Computed values

DFT-r2SCAN predicts that hafnium digermanide (Fddd) has a shear modulus of elasticity of 88 GPa and a Young's modulus of 214 GPa.
an estimate of Ce³⁺'s light (r²SCAN+U ΔSCF and a learned potential's force constants, scaled to measurement) predicts that CaAlO(BO3) (Ccc2) has a predicted energy of the 5d–4f luminescence of Ce³⁺ of 3.51 eV.
DFT-r2SCAN predicts that alpha-lanthanum metal has a net magnetic moment μ of 0.00 μB per atom.
DFT-r2SCAN gives Fe₄SiSb₂ (I4/mcm) a K0 of 93 GPa.